First-principles data

Pt on the Co site (PtCo) in inverse Heusler Mn₂CoGe (1 in 8) was studied in PET-OMat-S (machine-learned potential), where its energy of substitution equals 0.3 eV.

Within MS-B86bl, a neutral Nb vacancy defect (VNb) in Nb₂Al (I4/mcm, tetragonal) (24-atom cell, Nb-rich) is found to have a ΔEf of 3.0 eV.

Within TPSS, body-centered cubic Mo is found to have a mean density of states in a window of roughly ±0.4 eV centred on EF of 0.683 states/eV per atom.

The (001) surface of CaMgS2 (Cmcm) (16.4 Å film) was studied in HSE06, where its VBM depth below vacuum equals 5.7 eV.

Within HSE06+D3(BJ), Ga3AlTeSe3 (P3m1) is found to have a computed largest Eg near the Fermi energy of 1.401 eV and a computed HOMO-LUMO gap of 1.401 eV.

RhCoCuAl₃ (Amm2, orthorhombic) was studied in MS-B86bl (remark: doubtful: it includes the strain energy of another functional's geometry), where its formation energy per atom equals -0.7 eV per atom.

Within TM, Nb on the Ta site (NbTa) in TaMnPt₂ (P4/mmm, tetragonal) (1 in 8) (remark: doubtful: the average over energy may be far from the value at the Fermi level itself, and can even change the other way) is found to have a mean density of states in a window of roughly ±0.4 eV centred on EF of 0.435 states/eV per atom and a spin polarization near the Fermi level of -52.08 %.

Within BEEF-vdW, neutral Cr on the La site (CrLa) in LaCrF₆ (Fm3̄m, cubic) (32-atom cell, from the pure elements) (remark: doubtful: it includes the strain energy of another functional's geometry) is found to have a ΔEf of 8.0 eV.

Within HSE06, Sc on the Ti site (ScTi) in corundum-type Ti₂O₃ (R3̄c, rhombohedral) (1 in 16) (remark: doubtful: a missing or small moment may come from starting with too little spin, or none) is found to have an energy of substitution of -0.9 eV.

Within r²SCAN+SOC, W2IrRh (P4/mmm) is found to have a mean density of states in a window of roughly ±0.2 eV centred on EF of 0.432 states/eV per atom and an average vF of 7.148 10⁵ m/s.

Within HSE06, V substituting for Si in monoclinic Cu2SiS3 (Cc) (1 in 6) is found to have a computed largest Eg near the Fermi energy of 0.956 eV, a computed HOMO-LUMO gap of 0.704 eV, a total spin magnetic moment of the cell of 1 Bohr magnetons and a maximum local spin moment of 1.317 Bohr magnetons. In the lab, undoped Cu2SiS3 (Cc) shows a band gap of 2.56 eV (powder).

Nb4AlGeC2 (P-6m2) was studied in PBEsol, where its C33 equals 282.0 GPa, its C44 equals 159.3 GPa and its ν (Hill average) equals 0.265.

ScIr₂As₂ (Fmmm, orthorhombic) was studied in r2SCAN, where its average volume per atom equals 17 Å3/atom.

Within rev-vdW-DF2, a neutral In vacancy defect (VIn) in InCoSb (F4̄3m, cubic) (24-atom cell, from the pure elements) (remark: doubtful: it includes the strain energy of another functional's geometry) is found to have a ΔEf of 1.3 eV.

Within PBEsol, Sr₂Pt₂Al₃ (C2/m, monoclinic) is found to have a compression modulus of 74 GPa.

Within MS1, the (11-20) surface of NiCu3Al (R3m) (9.1 Å film) is found to have a mean density of states in a window of roughly ±0.2 eV centred on EF of 0.431 states/eV per atom and a maximum local spin moment of 1.008 Bohr magnetons.